Computed values

Li2Ta2SeS3 [P3m1] (+1.5% uniaxial strain along [1-100], other dimensions held) was studied in TASK, where its calculated bandgap equals 1.08 eV. Within HISS, yttrium indium oxide [Pnma] is found to have a calculated bandgap of 5.19 eV. When YInO3 (P63cm) is measured, the band gap is 3.8 eV (powder, diffuse reflectance edge). YHBrI [P6₃mc] (uniaxial [0001] strain of +2%) was studied in HSE06+D3, where its calculated bandgap equals 4.10 eV. ScIn₂AlN₄ [R3̄m] (at a pressure of 4 GPa) was studied in BLYP, where its calculated bandgap equals 1.77 eV. tetragonal palladium(II) oxide was studied in HSE06, where its calculated bandgap equals 0.96 eV. Measurements on it find an optical gap of 0.8 eV (298 K, Kramers-Kronig analysis). CsNa₄CuO₂Se [P4/mmm] was studied in PBEsol, where its calculated bandgap equals 1.22 eV. C54 titanium digermanide ((001) biaxial strain, ε∥ = +1%, ε⊥ = 0) was studied in HSE03, where its calculated bandgap equals 0.00 eV. In experiments on unstrained TiGe2 (Fddd), the band gap is 0 eV (metallic, no gap). ordered In₀.₂₅Ga₀.₇₅P [Pm] (at a pressure of 1.5 GPa) was studied in PBE0, where its calculated bandgap equals 2.57 eV. Within PBEsol, Cd₂Zn₃S₂Se₃ [Imm2] is found to have a calculated bandgap of 0.92 eV. Within r2SCAN+rVV10, HfTi₃Rh₄As₄ [P4̄3m] is found to have a calculated bandgap of 1.02 eV. cubic lanthanum dihydride was studied in HISS, where its calculated bandgap equals 0.00 eV. When it is measured, the band gap is 0 eV (metallic, no gap). ordered Mg₀.₂₅Cd₀.₇₅Se [P3m1] was studied in DD-r2SCANH, where its calculated bandgap equals 2.41 eV. Within r2SCAN+D3(BJ)-ATM, barium aluminum tantalate [Fm3̄m] (at a pressure of 8 GPa) is found to have a calculated bandgap of 4.21 eV. ScAlN2 [R-3m] (-0.8% uniaxial strain along [11-20]) was studied in HSE06, where its calculated bandgap equals 1.88 eV. TeS2 [C2] (+3.6% biaxial strain in the (100) plane) was studied in r2SCAN+D4, where its calculated bandgap equals 1.03 eV. Li₂CdGeSe₂Te₂ [C2] was studied in HSE06, where its calculated bandgap equals 1.96 eV.